First-principles data

BiSb3P4O4 (P1, triclinic) by rVV10 -> ρ_calc 4.673 g/cm³, average nearest-neighbor distance 2.002 Å, unit-cell parameter a 6.022 Å, length of lattice vector b 6.584 Å, lattice constant c 7.678 Å, average first-shell bond length around the O site 1.556 Å
tetraphosphorus nonasulfide (P2_1/c, monoclinic), -1% uniaxial strain along [100] by r2SCAN+D4 -> V/N 25 Å^3/atom [measured: unstrained P4S9 (P21/c): volume = 25.03 Å³/atom (diffraction)]
Ti3Sn (Cmcm), -4.5% biaxial strain in the (001) plane by LDA -> N(E) within ~0.2 eV of EF 0.960 states/eV per atom
ZnAs2F12 (P-1, triclinic), at 4.5 GPa by HSE06+D3(BJ) -> calculated minimum direct band gap 7.138 eV
AlNbO4 (P21212), -1% biaxial strain in the (100) plane by evGW0@r2SCAN -> calculated minimum direct band gap 4.472 eV
Nb2Se (P4/nmm, tetragonal), -1% biaxial strain in the (001) plane by rVV10 -> V/N 20 Å^3/atom [measured: unstrained Nb2Se (C2/m): volume = 18.51 Å³/atom (diffraction)]
YCu2O4 (I4_1/a, tetragonal), +3% biaxial strain in the (001) plane, other dimensions held by r2SCAN -> total magnetic moment per atom 0.1 μB/atom
Mn3FePd4 (P4/mmm) by PBEsol+DMFT (remark: not the ground state) -> max. long-lived d moment (PM state) 3.952 μB, maximum equal-time d-shell moment 4.042 μB
Sc3CdIr4Rh4Al4 (P-43m, cubic) by SevenNet-0 (machine-learned potential) -> minimum optical phonon frequency ω_min at the Γ point (imaginary modes negative) 65.93 cm⁻¹
In2PbF4 (I4/mmm) by HSE06 -> energy at which optical absorption first reaches 10 per micrometre 2.914 eV, R(589 nm) 18.96 %, n at 589 nm 2.542, extinction coefficient at 589 nm 0.000, n at 193 nm 1.389, extinction coefficient at 193 nm 0.678
CS2 (P42/mnm), at 4 GPa by rVV10 (remark: doubtful) -> hole effective mass (harmonic mean over directions) 0.638 mₑ
Zr3Fe2Cu (Cmmm), +1% biaxial strain in the (001) plane by r2SCAN -> V/N 16 Å^3/atom
PbSnHg2Se4 (R3m) by r2SCAN -> N(E) within ~0.2 eV of EF 0.197 states/eV per atom
PbVNO2 (P4/mmm, tetragonal), on the lattice of PbTaNO2 by PBEsol -> N(E) within ~0.2 eV of EF 0.394 states/eV per atom, highest spin moment of any atom 0.000 μB
lithium potassium tungstate (I-4, tetragonal) by PET-OMAD-S (machine-learned potential) -> C11 32.85 GPa, C12 25.82 GPa, C13 24.03 GPa, C33 27.28 GPa, C44 -0.72 GPa
BaScSnF (P4/nmm, tetragonal) by r2SCAN -> formation energy from the elements -2.0 eV/atom
HfMnRhRu (P-42m, tetragonal) by PBEsol -> ρ_calc 12.14 g/cm³, average nearest-neighbor distance 2.672 Å, unit-cell parameter a 6.255 Å, lattice constant c 6.118 Å, average of the 14 shortest interatomic distances from the Ru site 2.867 Å
U2CoS5 (C2/c) by PBEsol -> unit-cell parameter a 14.11 Å, length of lattice vector b 5.766 Å, lattice constant c 6.904 Å, ρ_calc 8.279 g/cm³, average nearest-neighbor distance 2.444 Å, lattice parameter β (conventional cell) 96.94 degrees
HfZrTa6Ge4 (Amm2) by optB88-vdW (remark: doubtful: it includes the strain energy of another functional's geometry) -> formation energy from the elements -0.3 eV/atom
Ti5VSn2O2 (Amm2), at 9 GPa by PBEsol+DMFT -> max. long-lived d moment (PM state) 0.452 μB, maximum equal-time d-shell moment 1.945 μB, effective mass enhancement 1.326
Ba2UMnS6 (Fm-3m, cubic), +1.5% uniaxial strain along [110] by PBEsol -> total magnetic moment per atom 0.5 μB/atom
BaAgPSe4 (I-4) by PBEsol (remark: doubtful: it relaxed to a cell whose proportions differ from the given one's by over 8%) -> formation energy from the elements -0.6 eV/atom
ScPd2Ga4 (R-3m) by HSE06 -> N(E) within ~0.2 eV of EF 0.270 states/eV per atom
Ti5Ga3 (Cmmm) by PET-OMAD-S (machine-learned potential) -> bulk modulus 117 GPa
In4SSe5 (C2/m) by r2SCAN -> unit-cell parameter a 17.00 Å, length of lattice vector b 3.932 Å, lattice constant c 8.009 Å, ρ_calc 5.724 g/cm³, average nearest-neighbor distance 2.684 Å, lattice parameter β (conventional cell) 106.2 degrees
Cs2Na2HfS4 (C222) by LDA -> electron band mass 0.45 mₑ
MnFe5PtCo (Amm2, orthorhombic) by r2SCAN -> total magnetic moment per atom 2.4 μB/atom
MnAg5 (Cmmm, orthorhombic) by SevenNet-l3i5 (machine-learned potential) -> formation energy from the elements 0.1 eV/atom
Y3Ag4Al2 (C2/m) by r2SCAN+SOC -> N(E) within ~0.2 eV of EF 0.600 states/eV per atom
Ru5Co2Ni (R-3m, rhombohedral) by MACE-MPA-0 (machine-learned potential) -> polycrystalline shear modulus in the Voigt-Reuss-Hill approximation 68.22 GPa, VRH-averaged elastic modulus E 187.3 GPa, C11 433.2 GPa, C12 220.7 GPa, C13 175.3 GPa, C33 277.2 GPa
cubic perovskite SrFeO3 (Pm-3m), spins parallel by MS-B86bl -> highest spin moment of any atom 3.164 μB [measured: SrFeO3 (cubic perovskite, Pm-3m): ordered moment = 2.7 μB (for Fe, spiral order, near-stoichiometric oxygen)]
trirutile iron tellurate by optB88-vdW -> N(E) within ~0.4 eV of EF 0.635 states/eV per atom, spin polarisation near the Fermi level -22.26 %, highest spin moment of any atom 3.435 μB [measured: ordered moment = 4.19 μB (powder, for Fe, 4.2 K, neutron diffraction)]